Computed values

BaCsI₃ (space group Pm-3m), on the lattice of CsPbI3 | B3PW91 | calculated VBM–CBM gap: 4.94 eV
B2 MnAu (space group Pm-3m), +1.5% biaxial strain in the (111) plane | AM05 | calculated VBM–CBM gap: 0.00 eV [observed: unstrained MnAu (phase not stated): band gap 0 eV (metallic, no gap)]
AlNb₄Te₈ (space group F-43m), +1.5% biaxial strain in the (111) plane | GGA-PBEsol | calculated VBM–CBM gap: 0.00 eV
α-germanium monosulfide, +3% biaxial strain in the (100) plane, other dimensions held | PBE0@PBE | calculated VBM–CBM gap: 2.60 eV [observed: unstrained GeS (orthorhombic, Pnma): band gap 1.8 eV]
Hf2TiNiSi4 (space group Pm), +5.4% shear strain between [100] and [010] | GGA-PBEsol | calculated VBM–CBM gap: 0.00 eV
ZrSnS4, sheet, +2% uniaxial strain in its plane, at right angles to a shortest lattice vector | HSE | calculated VBM–CBM gap: 1.08 eV
Hf₂LaNaO₆ (space group P4/mmm) | revPBE | calculated VBM–CBM gap: 3.59 eV
lanthanum copper oxytelluride (LaCuOTe) (space group P4/nmm) | HSE06+D3(BJ) | calculated VBM–CBM gap: 2.17 eV [observed: band gap 2.31 eV (P4/nmm, 298 K, bulk)]
FeSi-type RuSi (space group P213) | r2SCAN0 (remark: doubtful: the step to a band edge, which was taken from another method's bands, may not hold here) | calculated VBM–CBM gap: 1.49 eV [observed: band gap 0.26 eV (electrical transport)]
Al₄HgNi (space group R-3m), -1% biaxial strain in the (0001) plane | GGA-PBEsol | calculated VBM–CBM gap: 0.00 eV
GaNaK₂P₂ (space group Ibam), -1.5% uniaxial strain along [010] | HSE06@PBE | calculated VBM–CBM gap: 2.05 eV
Cs2PbSnBr6 (space group P4/mmm) | PBE0 | calculated VBM–CBM gap: 2.46 eV